crystal, symmetry, case, functional, remark, result, experimental value
ZrTiO₄ (zirconium titanate), P2₁, -, rigid-ion Morse (force field), doubtful, V/N 10.7 A^3/atom, -
Ca1 Fe1 O6 Sn1 Sr1, F4̄3m, -, PBEsol+DMFT, -, calculated band gap 0.00 eV, -
Co2 Ge1 Si2 V1, P4/mmm, -, DFT-LDA, -, density of electronic states g(E) within roughly 0.2 eV on either side of the Fermi level 0.821 states/eV per atom; largest atomic spin magnetic moment 0.000 μ_B, -
LaScNb2Si2, Ima2, -, r2SCAN+SOC, -, density of electronic states g(E) within roughly 0.4 eV on either side of the Fermi level 0.679 states/eV per atom, -
N2 Ni1 O1 Sr3, P4/mmm, under biaxial strain of -0.75% in the (001) plane, PBEsol+SOC, -, total magnetic moment per atom 0.00 μ_B/atom, -
O8 Sn1 Ti3, P2, -, HSE06 hybrid DFT, -, calculated band gap 3.97 eV, -
Al1 In3 P4, R3̄m, -, MS-B86bl, doubtful: it includes the strain energy of another functional's geometry, formation energy -0.03 eV per atom, -
KCO2H, Cmcm, +1% biaxial strain in the (100) plane, PET-OMat-S (machine-learned potential), -, V/N 15.0 A^3/atom, -
O1 Sr2 Te1, P4/nmm, under an applied pressure of 4 GPa, DFT (PBEsol), -, V/N 24.6 A^3/atom, -
As1 B2 Sb1, R3m, in the B₂PSb lattice, r2SCAN meta-GGA, -, Hill-averaged shear modulus GH 117.8 GPa; VRH Young's modulus 282.5 GPa; c11 323.9 GPa; c12 76.41 GPa; c13 62.17 GPa, -
As3 In7 N3 Sb1, Imm2, -, HSE06 hybrid DFT, -, calculated band gap 0.00 eV, -
K₂S₃ (dipotassium trisulfide), Cmc2₁, "ε_[100] = +2.4%, uniaxial", DFT (PBEsol), -, strain energy per atom 1.347 meV/atom; uniaxial stress (tension positive) 0.729 GPa, -
LiAlTe2, I-42d, on the lattice of LiGaTe2, HSE06@PBE, -, calculated band gap 2.97 eV, -
In1 P1 Pd2 Zr2, I4̄2d, -, r2SCAN meta-GGA, -, photon energy at which the absorption coefficient reaches 10 μm⁻¹ 1.351 eV; optical reflectance for 589 nm light 49.95 %; 589 nm refractive index 4.815; optical extinction coefficient at a wavelength of 589 nm 2.160; 193 nm refractive index 1.890; optical extinction coefficient at a wavelength of 193 nm 2.344, -
Br5 Cl1 Cr1 Cs2, I4mm, under biaxial strain of -2.4% in the (001) plane, rev-vdW-DF2+U, -, total magnetic moment per atom 0.30 μ_B/atom, -
Ga4AlBP4Sb2, Cm, -, WC, -, calculated minimum vertical band gap 0.860 eV, -
Ga3 In2 P4 Sb1, Cm, -, r2SCAN meta-GGA, -, V/N 23.9 A^3/atom, -
Ge2 La3 Pd2, Immm, -, PET-OMat-S (machine-learned potential), -, Hill-averaged shear modulus GH 15.47 GPa; VRH Young's modulus 42.87 GPa; VRH Poisson's ratio 0.386; polycrystalline longitudinal elastic wave velocity vl 3.410 km s⁻¹; aggregate shear-wave velocity VS 1.469 km s⁻¹; elastic-constant Debye temperature TD 167.6 K, -
Ga2 Y3 Zn1, I4/mmm, under biaxial strain of -1.5% in the (001) plane, r2SCAN meta-GGA, -, a 4.959 angstrom; unit cell dimension c 21.78 angstrom; mass density 5.847 g/cm3; average nearest-neighbor distance 3.059 angstrom; shortest center-to-vertex distance in the Y coordination polyhedron 3.047 angstrom; longest center-to-vertex distance in the Y coordination polyhedron 3.096 angstrom, -
ICl₃ (iodine(III) chloride), P1̄, under an applied pressure of 0.5 GPa, CHGNet 0.3.0+D3(BJ) (machine-learned potential), -, V/N 27.5 A^3/atom, "ICl3 (P-1) at ambient pressure: volume = 29.24 Å³/atom (123 K, diffraction)"
CoNi4Cu3, Cmmm, -, HSE06 hybrid DFT, doubtful: it relaxed to a cell whose proportions differ from the given one's by over 8%, density of electronic states g(E) within roughly 0.2 eV on either side of the Fermi level 0.279 states/eV per atom; spin polarization around the Fermi energy -6.29 %; largest atomic spin magnetic moment 2.045 μ_B, -
LiAgAuTaTe4, P222, -, r2SCAN meta-GGA, doubtful, mh* (harmonic average over directions) 0.527 m_e, -
In3Ga2P5, P4/mmm, -, r2SCAN meta-GGA, -, formation energy 0.08 eV per atom, -
CrSn2O6, P42/mnm, -2.4% uniaxial strain along [110], DFT-LDA, -, calculated band gap 0.00 eV, -